- VAl2O5 in Cmcm: r2SCAN+rVV10 volume per atom 10 A^3/atom
- barium disulfide in C2/c: r2SCANh volume per atom 30 A^3/atom; vs lab value: volume 29.04 Å³/atom (diffraction)
- CsCl-type magnesium oxide: r²SCAN volume per atom 9 A^3/atom; vs lab value: MgO (Fm-3m): volume 9.35 Å³/atom (300 K, diffraction)
- LuMn2Ge2 in I4/mmm: r²SCAN volume per atom 18 A^3/atom
- ordered TlTe0.5S1.5 in Pnma: r2SCAN+rVV10 volume per atom 27 A^3/atom; vs lab value: volume 27.41 Å³/atom (293 K, diffraction)
- gudmundite (FeSbS): r2SCAN+rVV10 volume per atom 16 A^3/atom; vs lab value: volume 16.59 Å³/atom (diffraction)
- AlMnY in Imma: r²SCAN volume per atom 20 A^3/atom
- MnC6O2N6H8 in C2/m: r2SCAN+rVV10 volume per atom 11 A^3/atom
- V2Ca3O7 in Cmc2_1: r2SCAN+U volume per atom 12 A^3/atom
- Ni2MgF6 in P4_2/mnm: r2SCAN+U volume per atom 11 A^3/atom
- YC in C2/m: optB86b-vdW volume per atom 18 A^3/atom
- LiMnVO4 in Cmcm: r2SCAN+U volume per atom 11 A^3/atom; vs lab value: volume 11.45 Å³/atom (297 K, diffraction)
- SnRhBa in P2_1/c: r²SCAN volume per atom 29 A^3/atom
- Li3Pd2H4 in C2/m: r²SCAN volume per atom 9 A^3/atom
- Ru5WSi4 in P4/mmm: r²SCAN volume per atom 13 A^3/atom
- K4Sr(CN2)3 in Im-3m: r2SCAN+rVV10 volume per atom 17 A^3/atom